Calculated properties

Task: estimate the DFT-r2SCAN result for the CoNi₅(112̄0) surface in No. 187 (7.3 Å slab).
Answer: net magnetization 1.0 μB/atom

Task: estimate the DFT-r2SCAN result for a thin (001)-oriented layer of Ru₂Co₃ (film thickness ~13 Å, {110}-oriented with respect to the parent cubic axes, Pd in place of the outermost Ru).
Answer: net magnetization 1.2 μB/atom

Q: What does HISS give for U₄Ir₄GaSn in No. 83?
A: The net magnetization is 0.8 μB/atom.

Task: estimate the BEEF-vdW result for a 2D sheet of Eu₃Bi₂S₄F₄ in No. 139 (2-layer).
Answer: net magnetization 1.6 μB/atom

Task: estimate the DFT-PBEsol result for the Mg₂MnPd₃(101̄0) surface in No. 164 (7.6 Å slab) (remark: not the ground state).
Answer: net magnetization 0.7 μB/atom

Q: What does DFT-r2SCAN give for LiEuO2 in Pnma?
A: The net magnetization is 1.5 μB/atom.

Task: estimate the MS1 result for a thin (0001)-oriented layer of Ru₂Co₅ (film thickness ~14 Å, {111}-oriented with respect to the parent cubic axes, Ir in place of the outermost Ru).
Answer: net magnetization 1.4 μB/atom

Task: estimate the BLYP result for the FeIr₂Ni₈(100) surface in No. 12 (12.3 Å slab).
Answer: net magnetization 0.8 μB/atom

Task: estimate the DFT-HSE06 result for the (101) surface of Fe2CoB2 in P4/mbm (7.6 Å film).
Answer: net magnetization 1.4 μB/atom

Task: estimate the DFT-PBEsol result for Sm₂OS₂ in No. 14.
Answer: net magnetization 2.0 μB/atom

Q: What does MS1 give for Ag₂Mn₂TiSe₆ in No. 162?
A: The net magnetization is 0.7 μB/atom.

Task: estimate the DFT-HSE06 result for Mg₂TiAu₃ in No. 123.
Answer: net magnetization 0.2 μB/atom

Measurements on CrSiTe3 (R-3) find a saturation moment per atom of 0.6 μB (layered van der Waals honeycomb, single crystal, 2 K, isothermal magnetization).
Task: estimate the r2SCAN+D3(BJ) result for CrSiTe₃ in No. 148.
Answer: net magnetization 0.6 μB/atom

Task: estimate the BEEF-vdW result for the (110) surface of FeCo2Ni in P4mm (3.5 Å film).
Answer: net magnetization 1.8 μB/atom

Task: estimate the DFT-r2SCAN result for the CsFeGaF₆(112̄0) surface in No. 149 (5.4 Å slab).
Answer: net magnetization 0.4 μB/atom

Q: What does DFT (LDA) give for a 2D sheet of V₂CrS₆ in No. 12 (2-layer) (remark: doubtful: the cells may differ in a second way, such as a distortion that only some of them made, so their differences needn't come from the stated change)?
A: The net magnetization is 0.2 μB/atom.

Task: estimate the r2SCAN+rVV10 result for the (11-20) surface of BaCo2F6 in P-31m (5.3 Å film).
Answer: net magnetization 0.7 μB/atom

Task: estimate the DFT-HSE06 result for the (10-10) surface of MgFe2 in P63/mmc (8.3 Å film).
Answer: net magnetization 1.8 μB/atom

Q: What does rev-vdW-DF2+SOC give for the UCu₂P₂(112̄0) surface in No. 164 (3.8 Å slab)?
A: The net magnetization is 0.3 μB/atom.

Q: What does DFT-r2SCAN give for the (001) surface of TaTi2O6 in P42/mnm (8.9 Å film)?
A: The net magnetization is 0.1 μB/atom.

Q: What does DFT-PBEsol give for the (100) surface of Ti2IrO5 in C2/m (9.6 Å film)?
A: The net magnetization is 0.0 μB/atom.

Task: estimate the DFT-PBEsol result for MnFe₃Ni in No. 42.
Answer: net magnetization 1.5 μB/atom

Task: estimate the optPBE-vdW result for Co₅RuGe₂Si in No. 38.
Answer: net magnetization 0.6 μB/atom

Task: estimate the PBEsol+SOC result for the o-ErMnO₃(001) surface (5.2 Å slab).
Answer: net magnetization 1.3 μB/atom

Task: estimate the TASK result for DyTlSe2 in R-3m.
Answer: net magnetization 1.2 μB/atom

Q: What does DFT-r2SCAN give for Mn₅PtC₂ in No. 71?
A: The net magnetization is 2.0 μB/atom.

Task: estimate the DFT (LDA) result for the (10-10) surface of Fe7GaAl4 in P-3m1 (3.5 Å film).
Answer: net magnetization 1.3 μB/atom

Task: estimate the DFT (LDA) result for the TaMn₂B₄(010) surface in No. 71 (7.8 Å slab).
Answer: net magnetization 0.5 μB/atom

Task: estimate the DFT-HSE06 result for the (010) surface of MnCoB2 in Pmc21 (11.9 Å film) (remark: doubtful: the cells may be in different spin or electronic states, so their differences needn't come from the stated change).
Answer: net magnetization 1.2 μB/atom

Q: What does DFT-r2SCAN give for the CoNi₄(001) surface in No. 87 (3.5 Å slab)?
A: The net magnetization is 1.0 μB/atom.

Task: estimate the DFT-PBEsol result for VCu3O6 in Cmc21.
Answer: net magnetization 0.2 μB/atom

Q: What does DFT-r2SCAN give for a thin (110)-oriented layer of Nb₃Au₂ (about 10 Å thick, with titanium in place of the outermost niobium)?
A: The net magnetization is 0.5 μB/atom.